potassium aurate(III) (Cmcm), (001) in-plane biaxial strain of +1.5% / PBEsol / V/N: 19.7 Å³ per atom; vs measured: unstrained KAuO2 (Pmmm): volume = 15.75 Å³/atom (diffraction)
PtPdSi₄ (platinum palladium silicide) (P4/mmm), at a pressure of 5 GPa / r2SCAN / V/N: 15.5 Å³ per atom
Sc₂In₂YN₅ (scandium indium yttrium nitride) (R-3m) / LDA / V/N: 12.1 Å³ per atom
HfNbN (hafnium niobium nitride) (Pmn2₁) / SOGGA / V/N: 13.9 Å³ per atom
SrAg2Al3 (P6/mmm) / LAK / V/N: 20.9 Å³ per atom
PdNb₂Te₆ (palladium niobium telluride) (C2/m) / rVV10 / V/N: 28.2 Å³ per atom
bismuth orthoniobate (C2/c), (001) in-plane biaxial strain of -1% / LC-ωPBE / V/N: 12.8 Å³ per atom; vs measured: unstrained BiNbO4 (P-1): volume = 13.55 Å³/atom (diffraction)
fluorite-type PtIn₂, (111) in-plane biaxial strain of +1.2% / HSE06 / V/N: 22.2 Å³ per atom; vs measured: unstrained PtIn2 (Fm-3m): volume = 21.37 Å³/atom (diffraction)
MgZn₃O₄ (magnesium zinc oxide) (Cmmm), ε_[100] = -0.8%, uniaxial / rigid-ion Morse (force field) / V/N: 9.1 Å³ per atom
Mg-Pd-Al compound Mg₂Pd₂Al (C2/m) / EAM (force field) (remark: doubtful: it relaxed to a cell whose proportions differ from the given one's by over 8%) / V/N: 19.2 Å³ per atom
Mo₈Si₃Ge (P422) / r2SCAN-L / V/N: 14.8 Å³ per atom
AgBSe₂ (Cc), at a pressure of 4 GPa / PET-OMAD-S (machine-learned potential) / V/N: 18.6 Å³ per atom
Y-Sc-Pd compound YScPd₂ (Fm-3m) / PBEsol / V/N: 19.1 Å³ per atom
In₃BAl₂Sb₆ (Pmm2) / HSE06 / V/N: 29.8 Å³ per atom
MgAg2Cu (I4/mmm), -2.4% biaxial strain in the (110) plane / HSE12s / V/N: 16.2 Å³ per atom
ThSi2-type yttrium disilicide, ε_[100] = -3%, uniaxial / r2SCAN+D3(BJ)-ATM+SOC / V/N: 18.8 Å³ per atom; vs measured: unstrained YSi2 (P6/mmm): volume = 17.53 Å³/atom (diffraction)